Cu2NCl (P3m1) by PET-OMat-S (machine-learned potential) -> elastic stiffness c44 12.37 GPa, VRH Poisson's ratio 0.342, longitudinal sound speed in the polycrystalline material 4.211 km s⁻¹, S-wave velocity of the polycrystalline material 2.063 km s⁻¹, Debye temperature from elastic constants 280.6 K
LiC (P-6m2) by PBEsol (remark: doubtful) -> volume per atom 7.7 Å3/atom; vs experimental value: LiC (Immm): volume 11.99 Å³/atom (diffraction)
HfTaTi2Si4 (Pmmm) by PBE -> density of states N(E) averaged over approximately E_F ± 0.2 eV 0.580 states/eV per atom
PbCdSeTe (R3m), (0001) plane strained biaxially by -1.5% by PBE -> out-of-plane strain normal to (0001) 1.636 %
Hf2ZrNbN4 (Cmmm) by MS2 -> density of states N(E) averaged over approximately E_F ± 0.2 eV 0.366 states/eV per atom
TiNbAlC (P-6m2), ε_[0001] = +1%, uniaxial by PBE -> theoretical band gap 0.00 eV
CV2 (P-3m1), (0001) plane strained biaxially by +0.75% by PBEsol -> density of states N(E) averaged over approximately E_F ± 0.2 eV 0.555 states/eV per atom, avg. Fermi velocity v_F 2.169 10⁵ m/s, E_strain 2.073 meV per atom, average in-plane stress (tensile positive) 4.032 GPa
Mo2SeS3, sheet by PBEsol -> conduction-band effective mass 0.51 m0
CrMoN2 (P6_3/mmc) by PET-OMat-S (machine-learned potential) -> formation energy per atom -0.50 eV atom⁻¹
CdZnS2 (P3m1), (10-10) plane strained biaxially by +1.2% by PBE -> conduction-band effective mass 0.14 m0
MoCr6Co (P-6m2) by MACE-MPA-0 (machine-learned potential) (remark: without LO-TO splitting) -> top zone-centre optical mode 209 cm-1
HfZr2NbO8 (I-4) by MACE-MPA-0 (machine-learned potential) -> formation energy per atom -3.30 eV atom⁻¹
Tl3ClBr2 (P-6m2) by PET-MAD-S 1.6 (machine-learned potential) -> volume per atom 35.9 Å3/atom
NbGeSb (P4/nmm), ε_[110] = -1.5%, uniaxial by AM05 -> density of states N(E) averaged over approximately E_F ± 0.2 eV 0.245 states/eV per atom
Fe (iron) (I4/mmm), ε_[100] = +0.8%, uniaxial by LDA -> magnetic moment 0.00 Bohr magnetons per atom; vs experimental value: Fe (bct, I4/mmm): saturation moment per atom 2.2 μB (40 K, 0.8 nm film on MgO(001), Au capped, polarised neutron reflection)
HfNbAlC (P-3m1), same cell size and shape as TiNbAlC by LDA -> density of states N(E) averaged over approximately E_F ± 0.2 eV 0.333 states/eV per atom
Au4CuIn2Sn (Pmm2), under 12 GPa pressure by r2SCAN -> longest In–X distance (X = first-shell neighbor) 3.685 Å, (V − V_0)/V_0 -10.60 %
cubic PbTiO3 (Pm-3m) by PBE0 -> theoretical band gap 3.44 eV
HfTaC2 (P2/m), ε_[100] = +1.2%, uniaxial by PBE -> longest Hf–X distance (X = first-shell neighbor) 2.326 Å, strain averaged over the two transverse directions -0.260 %
NaCl-type barium selenide by r2SCAN+D3(BJ) -> volume per atom 36.3 Å3/atom; vs experimental value: volume 35.94 Å³/atom (diffraction)
ScMn2Sb2 (P-3m1), (0001) biaxial strain, ε_∥ = +2.4%, ε_⊥ = 0 by PBEsol (remark: doubtful) -> E_strain 10.91 meV per atom
Mg (magnesium) (Im-3m) by r2SCAN -> density of states N(E) averaged over approximately E_F ± 0.2 eV 0.386 states/eV per atom, avg. Fermi velocity v_F 11.44 10⁵ m/s, elastic stiffness c11 39.31 GPa, elastic stiffness c12 39.51 GPa, elastic stiffness c44 35.96 GPa
Al4TeSe2S, free-standing 2D crystal, biaxially strained in plane by +1.5% by LDA (remark: doubtful) -> E_vac − E_CBM 4.26 eV
TiBiSc2O6 (R3), on the lattice of TiBiFe2O6 by PBE -> maximum spin magnetic moment on a single atom 0.160 μ_B
HfZr5C3N3 (Cm), on the lattice of HfTi5C3N3 by WC -> density of states N(E) averaged over approximately E_F ± 0.4 eV 0.203 states/eV per atom
Hg2AsI (R3m) by PBEsol (remark: doubtful: it includes the strain energy of another functional's geometry) -> formation energy per atom -0.14 eV atom⁻¹
Hf2P3I3 (Pm), (001) plane strained biaxially by +0.8% by PBE+D3(BJ) -> unit-cell edge length a 5.838 Å, unit-cell edge length b 3.825 Å, c 9.069 Å, density 6.862 g/cc, mean nearest-neighbour (NN) spacing 2.622 Å, minimum first-shell distance around Hf 2.518 Å
Ag2AuSn (Pm) by MACE-MPA-0 (machine-learned potential) -> volume per atom 19.5 Å3/atom
hexagonal cadmium telluride by PBE+D3 -> theoretical min. direct gap 0.728 eV; vs experimental value: CdTe (P63mc): band gap 1.47 eV (film, UV-Vis absorption)
MgZnSe2 (P3m1), (0001) plane strained biaxially by +0.8% by PBEsol+D3(BJ) (remark: without LO-TO splitting) -> top zone-centre optical mode 310 cm-1
Ge3Si5 (Amm2), (100) plane strained biaxially by -1% by PBEsol -> unit-cell edge length a 3.924 Å, unit-cell edge length b 7.720 Å, c 10.90 Å, density 3.603 g/cc, mean nearest-neighbour (NN) spacing 2.358 Å, minimum first-shell distance around Ge 2.377 Å
TiAl3 (titanium trialuminide) (Cmmm) by LDA -> density of states N(E) averaged over approximately E_F ± 0.2 eV 0.568 states/eV per atom, avg. Fermi velocity v_F 4.608 10⁵ m/s